When AgAlO2 (P6_3/mmc, #194) (+1.5% biaxial strain in the (0001) plane) is calculated with PBEsol, the static dielectric constant is 11.
We ran PBEsol on ordered AlAs0.25P0.75 (P-43m, #215) (remark: doubtful) and found that its static dielectric constant is 11.
Experiment gives unstrained LaLuO3 (perovskite, Pnma) a static permittivity of 22 (single crystal). When LaLuO3 (P3m1, #156) (on the lattice of YLuO3) is calculated with PBEsol, the static dielectric constant is 16.
As measured, unstrained N2OSi2 (Cmc21) has a static permittivity of 6.17 (dielectric measurement at 1 MHz). We ran PBE on sinoite (N2OSi2) (-0.5% uniaxial strain along [001]) and found that its static dielectric constant is 6.
In experiments on GaP (cubic, F-43m) at ambient pressure, the static permittivity is 11.1. We ran PBE on zinc-blende GaP (at 4 GPa) and found that its static dielectric constant is 12.
As measured, AlP (zincblende, F-43m) at ambient pressure has a static permittivity of 9.8. When wurtzite AlP (P63mc) (at 8 GPa) is calculated with LDA, the static dielectric constant is 10.
When unstrained SrWO4 (I41/a) is measured, the static permittivity is 8.6 (powder, microwave permittivity measurement). When scheelite SrWO4 (I41/a) (+3.6% uniaxial strain along [001], other dimensions held) is calculated with PBEsol, the static dielectric constant is 10.
When Mg2S4SeZn3 (R3m, #160) is calculated with PBEsol, the static dielectric constant is 8.
We ran PBEsol on calcite-type BGaO3 and found that its static dielectric constant is 11.
When H2KNaS2 (Pm, #6) is calculated with r2SCAN, the static dielectric constant is 11.
We ran r2SCAN+D3(BJ) on ordered Sn0.125Si0.875C (P3m1, #156) (-3% uniaxial strain along [0001]) and found that its static dielectric constant is 10.
When Ca2F6Sr (I4/mmm, #139) (-2% biaxial strain in the (001) plane) is calculated with r2SCAN+D3(BJ), the static dielectric constant is 7.
We ran PBEsol on ordered Mg0.25Zn0.75O (P3m1, #156) (+2% biaxial strain in the (0001) plane) (remark: doubtful) and found that its static dielectric constant is 9.
When CdCl2 (R-3m, #166) (+2% biaxial strain in the (0001) plane, other dimensions held) is calculated with PBE+D3(BJ), the static dielectric constant is 7.
When GeHfO4 (I-4m2, #119) is calculated with PBE, the static dielectric constant is 13.
When MgCd2SeTe2 (P3m1) (-0.8% uniaxial strain along [1-100]) is calculated with PBEsol (remark: doubtful), the static dielectric constant is 10.